First-principles data

PdNb2S6, two-dimensional structure, biaxially strained in plane by -1% by PBEsol → mean distance to the nearest neighbour 2.383 Å, height between the outermost atoms 3.690 Å, shortest distance from S to its first shell of neighbours 2.317 Å, longest distance from S to its first shell of neighbours 2.578 Å
trigonal In2GaSb3 (P3m1, no. 156) by PBEsol → volume 32.6 Å³/atom
tetragonal NaAlZr2O6 (P4/mmm, no. 123) by PBE (remark: doubtful: it includes the strain energy of another functional's geometry) → formation energy -2.36 eV/atom
M'-type yttrium orthotantalate, biaxially strained by +1.5% in the (100) plane by LDA → electron effective mass 1.58 m_e
hexagonal ordered In0.5Ga0.5P (P6_3mc, no. 186), pressurized to 2 GPa by PBEsol → lattice constant a 3.854 Å, lattice constant c 12.78 Å, density 4.978 g/cm³, mean distance to the nearest neighbour 2.382 Å, mean distance from the P site to its first shell of neighbours 2.432 Å
trigonal In2GaP3 (P3m1, no. 156), applied [1-100]–[11-20] shear of +1.2% by MACE-MPA-0 (machine-learned potential) → energy relative to the unstrained cell 0.375 meV/atom, shear stress 0.404 GPa
beta-GaS (P63/mmc) by vdW-DF-C09 → volume 21.6 Å³/atom [observed: volume = 21.57 Å³/atom (diffraction)]
tetragonal Fe5Co4Pd (P4/m, no. 83), ε_[110] = -2.4%, uniaxial by PET-OMat-S (machine-learned potential) → energy relative to the unstrained cell 1.488 meV/atom, uniaxial stress, positive in tension -1.647 GPa
tetragonal ZrNi4As2 (P4_2/mnm, no. 136), biaxially strained by -1% in the (001) plane by PBEsol → strain normal to the (001) plane 1.018 %
monoclinic yttrium orthoniobate (YNbO4) (P2/c, no. 13), biaxially strained by +2.4% in the (001) plane by PBE0@PBE → calculated band gap 6.08 eV [observed: unstrained YNbO4 (monoclinic fergusonite, C2/c): band gap = 4.55 eV (powder, UV-vis diffuse reflectance)]
tetragonal LiBSiS4 (I-4, no. 82) by PBEsol → formation energy -0.77 eV/atom
alpha-beryllia by MACE-MPA-0 (machine-learned potential) → shear modulus (Hill average) 123.4 GPa, Young's modulus (Hill average) 303.4 GPa, elastic constant C11 379.2 GPa, elastic constant C12 119.1 GPa, elastic constant C13 73.12 GPa, elastic constant C33 393.4 GPa [observed: shear modulus = 143 GPa (density 2.84 g/cm3, not fully dense), Young's modulus = 345 GPa (ceramic, 99.5% pure), C11 = 460.6 GPa (wurtzite, single crystal, 298 K, adiabatic), C12 = 127 GPa (bromellite), C13 = 88.5 GPa (wurtzite, 298 K, ultrasonic), C33 = 494 GPa (bromellite)]
trigonal Cd4Hg2STe5 (P3m1, no. 156), ε_[0001] = +2%, uniaxial by PBE → energy relative to the unstrained cell 2.010 meV/atom, uniaxial stress, positive in tension 1.011 GPa
Ca2MgPbGe2 (P-4m2) by MACE-MPA-0 (machine-learned potential) → shear modulus (Hill average) 6.83 GPa, Young's modulus (Hill average) 19.26 GPa, elastic constant C11 44.14 GPa, elastic constant C12 39.37 GPa, elastic constant C13 19.97 GPa, elastic constant C33 74.87 GPa
B2 ScCu (Pm-3m, no. 221) by LDA → volume 15.8 Å³/atom [observed: volume = 17.26 Å³/atom (diffraction)]
wurtzite chromium monoselenide by HSE06 → calculated band gap 0.00 eV